Simulation summary

Formula; Symmetry; Case; Theory; Calculated band-gap energy [eV]; experiment
WMoSe4; Pmmn; sheet, 2 layers; HSE06@PBE; 1.75; Mo0.5W0.5Se2 (monolayer, P63/mmc): optical gap = 1.65 eV (monolayer, 12 K, photoluminescence)